{"compound": "SrGeO3", "space_group": "Pm-3m", "method": "PBE0", "calculated Eg [eV]": 2.8, "expt.": "band gap 2.7 eV (cubic perovskite)"}
{"compound": "CuMn2O5", "space_group": "C2/c", "method": "r2SCAN+U", "K0 [GPa]": 193}